Crystal  Symmetry  Case  expt.  Method  Remark  Result
hexagonal CaPtS3  P6_3/mmc  -  -  HSE06 hybrid DFT  -  calculated direct gap Eg,dir 1.434 eV
tetragonal RuO2 (ruthenium(IV) oxide)  P4_2/mnm  -3% biaxial strain in the (001) plane  unstrained RuO2 (P42/mnm): volume 10.46 Å³/atom (diffraction)  MACE-MPA-0 (machine-learned potential)  -  atomic volume 10.6 Å³ per atom
tetragonal Fe2CoNi  I4/mmm  -  -  LDA+SOC  -  magnetic moment per atom 1.51 μB per atom
cubic Fe3Al (triiron aluminide)  Fm-3m  +2% biaxial strain in the (111) plane  -  EAM (force field)  -  atomic volume 12.9 Å³ per atom
orthorhombic CoRu3Ni3  Imm2  -  -  r2SCAN meta-GGA  -  density of states N(E) averaged over approximately EF ± 0.2 eV 1.157 states/eV per atom; spin polarisation near the Fermi level -18.22 %; max. atomic spin moment ms 1.930 μ_B
cubic CdSnBi2  Fm-3m  -  -  DFT-LDA  -  density of states N(E) averaged over approximately EF ± 0.2 eV 0.575 states/eV per atom; average band velocity magnitude at EF 8.650 10⁵ m/s
rhombohedral CaPbTl2Se2Br2  R3m  -  -  r2SCAN+rVV10  -  effective mass of electrons 0.53 m₀
trigonal TiPt2Se3Te3  P31m  -1.2% biaxial strain in the (0001) plane  -  rev-vdW-DF2  -  density of states N(E) averaged over approximately EF ± 0.2 eV 0.187 states/eV per atom; energy difference ΔE with respect to the unstrained lattice 1.854 meV/atom; mean in-plane stress (negative in compression) -0.994 GPa
tetragonal Mn8Sn  I4/mmm  +2% uniaxial strain along [001]  -  OFR2  -  calculated bandgap 0.00 eV
Ti2MnAu2CoAl2  P-4m2  -  -  DFT (PBEsol)  doubtful  magnetic moment per atom 0.00 μB per atom
RuGa2  Fddd  on the lattice of FeGa2  -  HSE06 hybrid DFT  -  calculated direct gap Eg,dir 1.713 eV
Mg2Pt2ZnIn  P-4m2  at 2 GPa  -  HSE06 hybrid DFT  -  calculated bandgap 0.00 eV
monoclinic Cu2Ag  C2/m  -  -  r2SCAN meta-GGA  -  calculated bandgap 0.00 eV
orthorhombic BeCd3TeS3  Amm2  -  -  r2SCAN meta-GGA  -  effective mass of electrons 0.18 m₀
monoclinic copper germanium sulfide  Cc  -  a = 6.44, b = 11.32, c = 6.43 Å (on the paper's own axes), density 4.36 g/cm³  HSE06 hybrid DFT  -  a-axis lattice constant 6.459 Å; b 11.33 Å; c-axis length 6.439 Å; mass density 4.399 g/cc; average nearest-neighbor distance 2.245 Å; conventional unit cell angle β 108.6 degrees
tetragonal TaFeGa5  P4/mmm  -2.25% biaxial strain in the (001) plane  -  rSCAN  doubtful: the k-mesh, or the interpolation on it, may be too coarse  density of states N(E) averaged over approximately EF ± 0.2 eV 0.404 states/eV per atom
monoclinic ScHfFeGe2  C2/m  -  -  DFT (PBEsol)  -  ΘD (elastic) 390.9 K
orthorhombic Zr2IrAu  Pmc2_1  on the lattice of Zr2NiAu  -  DFT (PBEsol)  -  calculated bandgap 0.00 eV
orthorhombic CaAg2  Imma  -  -  TPSS  -  density of states N(E) averaged over approximately EF ± 0.2 eV 0.383 states/eV per atom
orthorhombic NdNi4Cu  Cmmm  -0.75% biaxial strain in the (001) plane  -  DFT (PBEsol)  -  atomic volume 13.3 Å³ per atom
tetragonal Ca5PdCd4  P4/mmm  -  -  DFT (PBEsol)  -  C44 24.79 GPa; ν (Hill average) 0.327; polycrystalline longitudinal sound velocity 3.498 km s⁻¹; polycrystalline transverse sound velocity 1.772 km s⁻¹; ΘD (elastic) 201.0 K
tetragonal W2MnPtNi2  P4mm  +0.8% biaxial strain in the (100) plane  -  SOGGA  -  density of states N(E) averaged over approximately EF ± 0.4 eV 0.912 states/eV per atom; max. atomic spin moment ms 2.726 μ_B
tetragonal AgCdHgBSe4  I-4  -  -  GW (G0W0@r2SCAN)  -  calculated bandgap 0.83 eV
tetragonal LiAgSnN2  P-4m2  -  -  DFT-LDA  -  isotropic shear modulus μ (Hill approximation) 45.53 GPa; E_VRH 119.5 GPa; C11 200.0 GPa; C12 94.50 GPa; C13 64.21 GPa; C33 138.8 GPa